DFT results

| Compound | Symmetry | measured | Functional | Remark | Result |
|---|---|---|---|---|---|
| Pd4Cu3Sb2 | C2/m, #12 | - | r2SCAN | - | Sb 5p PDOS per atom integrated over occupied states 3.5; occupied Sb 5p band centre relative to EF -4.66 eV |
| Ag3IBr6 | P2_1, #4 | - | r2SCAN+rVV10 | - | dNN(Ag–Br) 2.53 Å; dNN(I–Br) 2.68 Å |
| SmRh | Pm-3m, #221 | - | r2SCAN | - | ε2 at 0.5 eV excluding the intraband (Drude) term 72; ε2 at 0.75 eV excluding the intraband (Drude) term 46; ε2 at 1 eV excluding the intraband (Drude) term 31; ε2 at 1.25 eV excluding the intraband (Drude) term 23; ε2 at 1.5 eV excluding the intraband (Drude) term 18; ε2 at 2 eV excluding the intraband (Drude) term 13 |
| La2PtGe3 | Fmmm, #69 | - | r2SCAN | - | Fermi-level density of states g(EF) in the presence of SOC 0.52 per eV per atom |
| W8Mn | I4/mmm, #139 | - | r2SCAN | - | σ_abs/V for a small spherical nanoparticle in water at λ = 400–700 nm 11 μm²/μm³; σ_abs/V for a small spherical nanoparticle in water at λ = 700–1350 nm 4.1 μm²/μm³ |
| Sr2ScGaTe5 | Cmc2_1, #36 | - | r2SCAN + spin-orbit coupling | - | electronic band gap at the r2SCAN+SOC level 0.72 eV |
| CuGaSn | R-3m, #166 | - | r2SCAN | - | copper 3d density of states at the Fermi energy per eV per copper atom 0.10; gallium 4s density of states at the Fermi energy per eV per gallium atom 0.10; gallium 4p density of states at the Fermi energy per eV per gallium atom 0.27; tin 5s density of states at the Fermi energy per eV per tin atom 0.095; tin 5p density of states at the Fermi energy per eV per tin atom 0.35 |
| SrCaN | P21/m | - | r2SCAN+rVV10 | - | luminous transmittance T_lum for a 10 nm thin film 64 %; width of the hyperbolic frequency range 0.93 eV; mean ε2 over 800–2500 nm (interband only, no Drude term) 0.18 |
| Tl4YNp3S8 | R-3m, #166 | - | r2SCAN+rVV10 | - | E_form -1.55 eV atom⁻¹ |
| MnNpBr5 | C2/c | - | r2SCAN+U | - | net spin moment 1.29 μB/atom |
| beta-AuSe | C2/m | formation enthalpy = -7.95 kJ/mol (powder, 298.15 K, Knudsen effusion vapour pressure) | r2SCAN | - | E_form -0.09 eV atom⁻¹ |
| Li2CrUSe4 | P2/m, #10 | - | r2SCAN | - | Fermi-level density of states g(EF) in the presence of SOC 0.29 per eV per atom |
| SrNiP2O7 | P21/c | - | HSE06 | - | calculated Eg 5.08 eV |
| IrGe2 | I4/mcm, #140 | - | r2SCAN | - | real part of the relative permittivity at 633 nm 1.0; imaginary part of the dielectric function at 633 nm 17 |
| CaNi2O4 | P-1, #2 | - | HSE06 | - | magnitude of the largest Ni magnetic moment within atomic spheres 0.89 μB; magnitude of the largest O magnetic moment within atomic spheres 0.16 μB |
| TiV5W2 | I4/mmm, #139 | - | r2SCAN | - | E_form -0.01 eV atom⁻¹ |
| HfTaSn | I4/mmm, #139 | - | r2SCAN | - | σ_abs/V for a small spherical nanoparticle in water at λ = 400–700 nm 15 μm²/μm³; σ_abs/V for a small spherical nanoparticle in water at λ = 700–1350 nm 5.4 μm²/μm³ |
| LaY3As4 | Cmmm | - | r2SCAN+rVV10 | - | shear modulus G 53.8 GPa; Young's modulus (Y) 132 GPa; Poisson's ratio ν 0.23; density 5.70 g/cm^3; incompressibility K 80.0 GPa; A^U 0.59 |
| CsLiPuBr6 | P-31c, #163 | - | r2SCAN+rVV10 | - | dNN(Li–Br) 2.73 Å; dNN(Pu–Br) 2.76 Å; dNN(Cs–Br) 3.56 Å |
| Sr2Pt3Si5 | Ibam | - | r2SCAN | - | average QTAIM charge of Sr 1.37 e; average QTAIM charge of Pt -1.56 e; average QTAIM charge of Si 0.39 e |
| BaAg2SiF8 | P2/m, #10 | - | r2SCAN | - | E_above_hull 95 meV atom⁻¹; cohesion energy 4.48 eV atom⁻¹; density 4.97 g/cm^3 |
| YTaN2 | P6_3/mmc, #194 | - | r2SCAN | - | ρλ product along the least favorable axis 261 ×10⁻¹⁶ Ω m² |
| YGa2Al | P4/mmm, #123 | - | r2SCAN | metallic, and in good metals electrons carry most of the heat | Pugh ratio (K/G) 1.55; longitudinal acoustic velocity 4.99 km/s; vt 2.94 km/s; mean sound speed 3.26 km/s; θ_Debye 363 K; κ_min 0.85 W/m-K |
| HoY2N3 | P-3m1, #164 | - | r2SCAN | - | energy offset between the first and second valence bands 0.00 eV |